Experiment gives unstrained BAs (F-43m) a volume of 13.63 Å³/atom (diffraction). PBE+D3 predicts that c-BAs (-1.2% (001) biaxial strain) has an atomic volume of 13.5 Å³/atom.
DFT-r2SCAN predicts that TaNaN2 [#166] has an atomic volume of 11.9 Å³/atom.
Experiment gives K2S (Fm-3m) at ambient pressure a volume of 33.65 Å³/atom (diffraction). DFT-PBEsol gives antifluorite K2S (4 GPa) an atomic volume of 28.3 Å³/atom.
Experimentally, YC2 (I4/mmm) at ambient pressure has a volume of 13.95 Å³/atom (diffraction). SevenNet-0 (machine-learned potential) gives CaC2-type YC2 (3 GPa) an atomic volume of 13.7 Å³/atom.